DFT results

| formula | space group | method | remark | volume per atom [Å^3/atom] | lab value |
|---|---|---|---|---|---|
| BaGa | P63/mmc | DFT-PBEsol | - | 34.2 | - |
| La2PdNi3As4 | P-4m2 | DFT-PBEsol | - | 17.2 | - |
| Pd<sub>5</sub>Ti<sub>3</sub> | P4/mmm | DFT (r2SCAN) | - | 15.4 | - |
| BiClMnS<sub>2</sub> | Pnma | MACE-MPA-0 (machine-learned potential) | not the ground state | 23.5 | volume 22.68 Å³/atom (diffraction) |